DFT results

Task: estimate the PET-OMat-S (machine-learned potential) result for BaCuCrAs2 [I-4m2, tetragonal].
Answer: formation energy -0.5 eV/atom

Task: estimate the AM05 result for Li3Cu2O4 [C2/m] (remark: doubtful).
Answer: formation energy -1.3 eV/atom

Q: What does WC give for SrAgSbSe3 [P21/m] (remark: doubtful: it includes the strain energy of another functional's geometry)?
A: The formation energy is -0.8 eV/atom.

Q: What does MACE-MPA-0 (machine-learned potential) give for SnSeO5 [C2/c, monoclinic]?
A: The formation energy is -1.1 eV/atom.

Task: estimate the r²SCAN+rVV10 result for MgCd3S3Se [Cm, monoclinic] (remark: doubtful: it includes the strain energy of another functional's geometry).
Answer: formation energy -1.0 eV/atom

Task: estimate the PET-OMat-S (machine-learned potential) result for MnFe2Ni2 [R-3m, rhombohedral].
Answer: formation energy 0.1 eV/atom

Q: What does PET-OMat-S (machine-learned potential) give for Ni8BC3 [P422, tetragonal]?
A: The formation energy is 0.3 eV/atom.

Task: estimate the r2SCAN meta-GGA result for In2Ga2PSb3 [R-3m].
Answer: formation energy 0.0 eV/atom

Task: estimate the WC result for ZnAlSbTe [R3m, rhombohedral] (remark: doubtful: it includes the strain energy of another functional's geometry).
Answer: formation energy -0.3 eV/atom

Q: What does DFT (PBEsol) give for RuCo2NiRh2Al6 [Pmm2, orthorhombic]?
A: The formation energy is -0.8 eV/atom.

Q: What does MS-PBEl give for CoCuSn3 [P63mc, hexagonal] (remark: doubtful: it includes the strain energy of another functional's geometry)?
A: The formation energy is -0.1 eV/atom.

Task: estimate the r²SCAN+SOC result for ScZr2Al3 [Imma, orthorhombic] (remark: doubtful: it includes the strain energy of another functional's geometry).
Answer: formation energy -0.5 eV/atom

Q: What does DFT (PBEsol) give for Sr2Ca [I4/mmm]?
A: The formation energy is 0.0 eV/atom.

Q: What does r2SCAN meta-GGA give for La3Si2CO9F3 [Amm2, orthorhombic]?
A: The formation energy is -3.2 eV/atom.

Task: estimate the r2SCAN meta-GGA result for NbIr [Pnma, orthorhombic].
Answer: formation energy -0.6 eV/atom

Task: estimate the r²SCAN+SOC result for Ta5Mo4Pt [P4/mmm, tetragonal] (remark: doubtful: it includes the strain energy of another functional's geometry).
Answer: formation energy -0.3 eV/atom

Q: What does DFT-LDA give for LiP [P21/c, monoclinic] (remark: doubtful: it includes the strain energy of another functional's geometry)?
A: The formation energy is -0.6 eV/atom.

Task: estimate the LAK result for Ta3Nb4CN6 [P3m1, trigonal] (remark: doubtful: it includes the strain energy of another functional's geometry).
Answer: formation energy -1.1 eV/atom

Task: estimate the SevenNet-l3i5 (machine-learned potential) result for CdCa4O5 [C2/m].
Answer: formation energy -2.6 eV/atom

Task: estimate the r2SCAN meta-GGA result for Pt3Au2Cu4 [C2/m, monoclinic].
Answer: formation energy -0.1 eV/atom

Q: What does vdW-DF-cx give for Nb3ReSe8 [Cm, monoclinic] (remark: doubtful: it includes the strain energy of another functional's geometry)?
A: The formation energy is -0.8 eV/atom.

Q: What does MACE-MPA-0 (machine-learned potential) give for TlO4Br [Pnma]?
A: The formation energy is -0.2 eV/atom.

Q: What does HSE06 hybrid DFT give for Sb4SeTe5 [Imm2, orthorhombic] (remark: doubtful: it includes the strain energy of another functional's geometry)?
A: The formation energy is 0.1 eV/atom.

Q: What does DFT (PBEsol) give for CaAs [P-62m, hexagonal]?
A: The formation energy is -1.1 eV/atom.

Task: estimate the PET-OMat-S (machine-learned potential) result for CaMg5Ag2 [Immm, orthorhombic].
Answer: formation energy -0.2 eV/atom

Q: What does DFT (PBEsol) give for Rh6CuAg7 [Amm2, orthorhombic]?
A: The formation energy is 0.2 eV/atom.

Q: What does r2SCAN meta-GGA give for InSn [I41/amd, tetragonal]?
A: The formation energy is 0.1 eV/atom.

Q: What does r²SCAN+SOC give for PtAg2Cu3 [Pmmm, orthorhombic] (remark: doubtful: it includes the strain energy of another functional's geometry)?
A: The formation energy is 0.1 eV/atom.

Task: estimate the r2SCAN meta-GGA result for Ni2CuAl [I4/mmm].
Answer: formation energy -0.4 eV/atom
Measurements on Ni2CuAl (alloy, Pm-3m) find a formation enthalpy of -155.6 kJ/mol, or -0.4032 eV/atom (high-temperature direct reaction calorimetry).

Task: estimate the vdW-DF-cx result for HgZnS2 [I-42d].
Answer: formation energy -0.6 eV/atom

Q: What does PET-OMat-S (machine-learned potential) give for ScFe2Pt9 [P4/mmm, tetragonal] (remark: not the ground state)?
A: The formation energy is -0.5 eV/atom.

Q: What does DFT (PBEsol) give for Cd4ZnS4Te [R3m, rhombohedral]?
A: The formation energy is -0.6 eV/atom.